{"formula": "intermetallic Hf3ZrMo6Cr2", "sg": "#160", "xc": "MACE-MPA-0 (machine-learned potential)", "lowest optical phonon frequency at Γ (imaginary shown as negative) [cm⁻¹]": 78.55}
{"formula": "CdTe", "sg": "R3m", "xc": "DFT-PBEsol", "calculated minimum direct energy gap [eV]": 0.679, "experiment": "CdTe (cubic, F-43m): band gap = 1.45 eV"}
{"formula": "Au", "sg": "#225", "case": "under biaxial strain of +1.5% in the (111) plane", "xc": "N12", "density of electronic states g(E) within roughly 0.2 eV on either side of the Fermi level [states/eV per atom]": 0.279, "⟨vF⟩ [10⁵ m/s]": 13.72, "direction-averaged Drude plasma frequency [eV]": 8.936, "bare in-plane plasma frequency ωp,ab [eV]": 8.907, "c-axis Drude plasma frequency [eV]": 8.993, "direction-averaged ρλ [10⁻¹⁶ Ω m²]": 8.557, "experiment": "unstrained Au (Fm-3m): plasma energy = 9.03 eV, plasma energy = 9 eV"}
{"formula": "In4Al3P6Bi", "sg": "#8", "xc": "DFT-PBEsol", "modulus of rigidity (Hill average) [GPa]": 33.62, "Hill Young's modulus EH [GPa]": 86.53, "ν (Hill average)": 0.287, "speed of sound (longitudinal, polycrystalline) [km/s]": 4.981, "vt (polycrystal) [km/s]": 2.724}
{"formula": "LaN", "sg": "P63/mmc", "case": "on the lattice of YN", "xc": "hybrid DFT (HSE06)", "density of electronic states g(E) within roughly 0.2 eV on either side of the Fermi level [states/eV per atom]": 0.070}
{"formula": "Mg3NSb", "sg": "#221", "case": "under biaxial strain of -0.8% in the (001) plane", "xc": "TASK", "calculated bandgap energy [eV]": 1.96, "experiment": "Mg3NSb (Pm-3m): smallest direct gap = 1.3 eV (film, 295 K, optical absorption onset)"}
{"formula": "Ga3B4P7", "sg": "#119", "case": "at p = 1.5 GPa", "xc": "hybrid DFT (HSE06)", "remark": "without LO-TO splitting", "highest Γ-point phonon frequency [cm⁻¹]": 746}
{"formula": "2H-WS2", "case": "uniaxial strain ∥ [11-20]: +2.25%", "xc": "HSE06+D3(BJ)", "calculated bandgap energy [eV]": 1.46, "experiment": "unstrained WS2 (P63/mmc): band gap = 1.4 eV (indirect, bulk)"}
{"formula": "ordered CuS0.5Te0.5", "sg": "#160", "xc": "DFT (r2SCAN)", "volume [Å^3/atom]": 20.7}
{"formula": "Cr3Si", "sg": "Pm-3n", "case": "-1.2% biaxial strain in the (001) plane", "xc": "hybrid DFT (HSE06)", "remark": "without LO-TO splitting", "highest Γ-point phonon frequency [cm⁻¹]": 462}
{"formula": "CaAgO2", "sg": "C2/m", "xc": "MACE-MPA-0 (machine-learned potential)", "remark": "doubtful", "bulk elastic modulus [GPa]": 87}
{"formula": "Rb2K2AuICl2", "sg": "#10", "xc": "MACE-MPA-0 (machine-learned potential)", "vt (polycrystal) [km/s]": 1.399, "Debye temperature ΘD from the average sound velocity [K]": 136.2}